Calculated properties

According to r2SCAN+SOC, a Sn dopant on a Zr site in Hf4ZrC4N (space group R3m, no. 160) (1-in-4 replacement) (remark: doubtful: it includes the strain energy of another functional's geometry) has a substitution energy of 5.94 eV. At the r²SCAN level, a (11-20)-oriented surface of SrNiCuSi (space group P-6m2, no. 187) (thickness t = 8.1 Å) shows a mean distance to the nearest neighbour of 2.470 Å, a distance between the film's outermost nuclei of 7.217 Å and a shortest distance between two atoms of 2.216 Å. According to r²SCAN, InGa2Al3Sb4P2 (space group P1, no. 1) has a volume of 26.8 Å³ per atom. According to SevenNet-0 (machine-learned potential), CaYS2 (space group P63/mmc, no. 194) has a bulk modulus of 68 GPa. At the HSE06 level, Sr3CaN2H2 (space group R-3m) shows an energy of mixing from Sr2NH and Ca2NH in the Fd-3m structure of 13.46 meV/atom. According to r²SCAN, a (100)-oriented surface of VRh2Pt (space group Ama2, no. 40) (thickness t = 6.5 Å) has a mean distance to the nearest neighbour of 2.569 Å, a distance between the film's outermost nuclei of 4.391 Å and a shortest distance between two atoms of 2.540 Å. According to HSE06, a (001)-oriented surface of B-Ta2O5 (space group C2/c, no. 15) (thickness t = 8.0 Å) has a computed smallest direct gap of 4.423 eV. Measurements on bulk Ta2O5 (Amm2) find a band gap of 4.0 eV (powder, diffuse reflectance). According to HSE06, B substituting for C in Zr3V3C (space group Fd-3m) (1 in 4) has a substitution energy of 1.19 eV.